{"formula": "Sr4La4Al6WSiO24", "sg": "Cmmm", "xc": "HSE06", "calculated energy band gap [eV]": 3.74}
{"formula": "LaBi2Te4I", "sg": "P3m1", "case": "carriers: electrons", "xc": "HSE06", "smallest vertical energy difference, up to 5 eV, between the electron band and the next band near the conduction band edge in HSE06 [eV]": 0.07}
{"formula": "CuPdBrCl3", "sg": "Pbam", "xc": "r²SCAN+rVV10", "site magnetic moment (max.) [Bohr magnetons]": 0.56, "Js [T]": 0.00, "min(E_non-FM) − EFM [meV per magnetic atom]": -6}
{"formula": "KSr2Hg2V3O12", "sg": "I4_1/acd", "xc": "r2SCAN", "V/N [Å^3/atom]": 14.5}
{"formula": "Li3InSn2", "sg": "Cmcm", "case": "(010) surface", "xc": "r²SCAN+rVV10", "surface formation energy [J/m^2]": 0.49}
{"formula": "PtPo7O16", "sg": "C2", "case": "temperature: 300", "xc": "Boltzmann equation in PET-MAD, on a structure that the potential relaxed and DFT didn't", "average lattice thermal conductivity at 300 K from the Boltzmann transport equation with a machine-learned potential [W/mK]": 1.70, "lattice thermal conductivity (LTC) along the highest-LTC direction, MLFF-based BTE, 300 K [W/mK]": 1.87, "smallest principal value of the MLIP-based BTE lattice thermal conductivity tensor at 300 K [W/mK]": 1.61, "κph anisotropy ratio (max/min, 300 K, MLFF + BTE)": 1.16, "average isotopically pure lattice thermal conductivity at 300 K (BTE, machine-learning potential) [W/mK]": 1.70, "mean relative phonon linewidth at 300 K (BTE, machine-learning potential) [%]": 3.25}
{"formula": "La8Sn4O3", "sg": "P4mm", "xc": "r2SCAN", "remark": "the magnetic order is undecided", "site magnetic moment (max.) [Bohr magnetons]": 0.07, "Js [T]": 0.03, "abs(P(EF)) [%]": 22}
{"formula": "NiSnO3", "sg": "R-3", "case": "temperature: 300", "xc": "Boltzmann equation in PET-OMat, on a structure that the potential relaxed and DFT didn't", "coherence (tunnelling) conductivity normalised to total κL at 300 K (BTE, MLIP force constants) [%]": 2.25, "four-phonon scattering fraction for heat-carrying phonons at 300 K (BTE, MLIP) [%]": 4.1, "Λ at κ_cum/κL = 0.5 (MLP-based phonon BTE, 300 K) [nm]": 71.7, "κph(300 K) along a from Boltzmann transport with a machine-learned force field [W/mK]": 10.83, "κ_lat along the b axis at 300 K from the phonon Boltzmann equation with a machine-learned potential [W/mK]": 10.83, "lattice thermal conductivity along [001] at 300 K obtained by solving the BTE with MLIP force constants [W/mK]": 11.25}
{"formula": "CsCuPSe3", "sg": "P21/c", "xc": "r2SCAN", "V/N [Å^3/atom]": 29.1}
{"formula": "LiSr6Ga6TaO18", "sg": "R-3", "xc": "r2SCAN", "elastic shear modulus [GPa]": 28, "E [GPa]": 70}
{"formula": "Zn2WO4", "sg": "C2/c", "xc": "r²SCAN's bands fitted to HSE06's (with spin-orbit coupling)", "HSE06+SOC band gap of the bands used [eV]": 1.83}
{"formula": "BN", "sg": "F-43m", "xc": "LDA", "bulk modulus [GPa]": 403, "lab value": "bulk modulus 369 GPa (cubic)"}
{"formula": "NaAlS2", "sg": "Pbca", "case": "(012) surface", "xc": "r²SCAN+rVV10", "remark": "perhaps lowered by a distortion", "surface formation energy [J/m^2]": 0.72}
{"formula": "Pb2TiO4", "sg": "P4_2/mbc", "case": "(100) surface plane", "xc": "r2SCAN", "surface formation energy [J/m^2]": 0.40}
{"formula": "Sc2TcAu", "sg": "P4/mmm", "case": "spin-orbit: if heavy", "xc": "the Boltzmann equation for a metal (on r²SCAN's electron-phonon coupling, with PBEsol's spin-orbit correction)", "phonon-limited electrical resistivity at 300 K (r2SCAN, including any spin-orbit correction) [micro-ohm cm]": 16.75, "r2SCAN electron-phonon resistivity at 300 K in the lowest-resistivity direction, including any SOC correction [micro-ohm cm]": 12.84, "resistivity anisotropy ρ_max/ρ_min (r2SCAN, with any spin-orbit correction)": 1.54, "electron MFP at 300 K (r²SCAN, incl. SOC correction if any) [nm]": 11.7, "Drude relaxation time at 300 K [fs]": 17.6, "r2SCAN resistivity of a square wire of width 8 nm at 300 K, including any spin-orbit correction [micro-ohm cm]": 21.9}
{"formula": "Pt2Si", "sg": "P6_3/mmc", "xc": "r2SCAN", "V/N [Å^3/atom]": 15.0, "lab value": "Pt2Si (I4/mmm): volume 15.49 Å³/atom (diffraction)"}
{"formula": "NiSi(BO3)2", "sg": "R-3", "xc": "r²SCAN+U", "V/N [Å^3/atom]": 8.1}
{"formula": "Ta5Ir3O", "sg": "P6_3/mcm", "xc": "r2SCAN", "density [g/cm³]": 18.13, "E_compound − E_competing phases [meV per atom]": 59, "cohesive energy (E_coh) [eV per atom]": 8.04, "DOS at the Fermi level [per eV per atom]": 0.69}
{"formula": "CaGe3Se4", "sg": "R3m", "xc": "B3LYP", "remark": "without LO-TO splitting", "highest phonon wavenumber at q = 0 (without LO–TO splitting) [cm-1]": 188}
{"formula": "SrCuZnAl3", "sg": "P-6m2", "xc": "PBEsol", "V/N [Å^3/atom]": 18.3}
{"formula": "Be6TiGe2O12", "sg": "P-1", "xc": "HSE06", "calculated direct band gap [eV]": 5.96}
{"formula": "Ba3Ga3TaSi2O14", "sg": "P321", "case": "temperature: 300", "xc": "Boltzmann equation in PET-MAD, on a structure that the potential relaxed and DFT didn't", "average lattice thermal conductivity at 300 K from the Boltzmann transport equation with a machine-learned potential [W/mK]": 2.54, "lattice thermal conductivity (LTC) along the highest-LTC direction, MLFF-based BTE, 300 K [W/mK]": 3.37, "smallest principal value of the MLIP-based BTE lattice thermal conductivity tensor at 300 K [W/mK]": 2.13, "κph anisotropy ratio (max/min, 300 K, MLFF + BTE)": 1.58, "average isotopically pure lattice thermal conductivity at 300 K (BTE, machine-learning potential) [W/mK]": 2.55, "mean relative phonon linewidth at 300 K (BTE, machine-learning potential) [%]": 2.63}
{"formula": "Tl2HgS4", "sg": "I-42m", "case": "wavelength: 940, thickness: 800, diameter: 10, bias: 2.8, gap: HSE06, bands: hse06", "xc": "AMSET (on HSE06's bands)", "electron mobility (μe) in the PD [cm²/(V s)]": 243.3, "μp in the photodiode [cm²/(V s)]": 18.9}
{"formula": "LaZn3As3", "sg": "Pnma", "xc": "HSEsol", "calculated direct band gap [eV]": 0.55, "calculated band gap including spin-orbit coupling [eV]": 0.34, "density [g/cm³]": 6.38, "E_compound − E_competing phases [meV per atom]": -42}
{"formula": "Dy2MgTa2WN6", "sg": "Cmcm", "case": "(110) surface plane", "xc": "r2SCAN", "surface formation energy [J/m^2]": 2.33}
{"formula": "Mo2C8O2NCl4", "sg": "Cmmm", "xc": "r2SCAN", "lowest principal plasma energy [eV]": 0.23, "second-highest principal plasma energy divided by the highest": 0.46, "solar absorptance αs (flat surface) [%]": 62, "visible light transmission (VLT) at 10 nm film thickness [%]": 94, "Q_LSP (−ε′/ε″) at 633 nm": 0.00, "reflectance (633 nm) [%]": 35}
{"formula": "Zr5Te4", "sg": "I4/m", "xc": "r²SCAN, with independent particles", "imaginary part of the film's refractive index at 365 nm": 1.73, "film refractive index at 365 nm": 2.50}
{"formula": "SiS2F12", "sg": "Pnnm", "xc": "HSE06+D3", "formation energy from the elements [eV per atom]": -2.24}
{"formula": "BaNi7Al4Ti2O18", "sg": "P-1", "xc": "r²SCAN+U", "formation energy from the elements [eV per atom]": -2.40}
{"formula": "CsAgCuTaTe4", "sg": "Pma2", "xc": "r2SCAN", "total magnetic moment per atom [μB/atom]": 0.00}
{"formula": "YTiSbO6", "sg": "Pna2_1", "xc": "r2SCAN", "total magnetic moment per atom [μB/atom]": 0.00}
{"formula": "Sr3Pd2O5", "sg": "Immm", "xc": "r²SCAN+rVV10", "density [g/cm³]": 6.37, "E_compound − E_competing phases [meV per atom]": 31, "cohesive energy (E_coh) [eV per atom]": 5.03}